Formula & Symmetry & Functional & Remark & Result & measured \\
\hline
hexagonal MgRbSb & P-6m2 & HSEsol & - & calculated Eg 1.3 eV & - \\
rhombohedral CrMnF6 & R-3 & r²SCAN & - & volume per atom 12 Å3/atom & - \\
triclinic Zr7Y3Si8 & P1 & r²SCAN & metallic, and in good metals electrons carry most of the heat & Debye sound velocity 4.23 km/s; maximum sound velocity over all directions 6.86 km/s; lowest elastic wave velocity along any direction 3.35 km/s; characteristic acoustic impedance of the polycrystalline material 34.3 MRayl; κ_min (Cahill, 300 K) 0.93 W/m·K & - \\
hexagonal niobium nitride & P63/mcm & PBE & - & volume per atom 12 Å3/atom & NbN (Fm-3m): volume 10.52 Å³/atom (diffraction) \\
orthorhombic Sn2Sr5As6 & Pbam & r²SCAN & - & net magnetization 0.0 Bohr magnetons per atom & - \\
orthorhombic ferrous chloride & Cmc21 & r2SCAN+U & the magnetic order is undecided & site magnetic moment (max.) 3.61 μB; Js 0.00 T; energy change from FM to the most stable non-FM ordering 0.0 meV per magnetic atom & FeCl2 (CdCl2 type, R-3m): ordered moment 4.5 μB (for Fe, extrapolated to 0 K); FeCl2 (phase not stated): saturation magnetisation 0.758 T (single crystal, along c, 1.3 K, field-induced saturation of a metamagnet) \\
KBeAs & P213 & r2SCAN+rVV10 & - & ΔEf -0.4 eV per atom & - \\
cubic Ni8B & Fm-3m & r²SCAN & - & site magnetic moment (max.) 0.83 μB; Js 0.45 T; magnitude of the spin polarisation of the Fermi-level density of states 70 %; energy change from FM to the most stable non-FM ordering 84.4 meV per magnetic atom & - \\
tetragonal CrNaSe & P4/nmm & r²SCAN & - & net magnetization 0.0 Bohr magnetons per atom & - \\
Tl2FeSe2 & C2/m & r²SCAN & - & site magnetic moment (max.) 3.31 μB; Js 0.00 T; energy change from FM to the most stable non-FM ordering -17 meV per magnetic atom & - \\
tetragonal Nb2CsCl5 & I4mm & r2SCAN+rVV10 & - & volume per atom 30 Å3/atom & - \\
Na2CuBe3P3 & P63/mmc & r2SCAN+rVV10 & - & shear modulus 32.9 GPa; Young's modulus of elasticity 84.1 GPa & - \\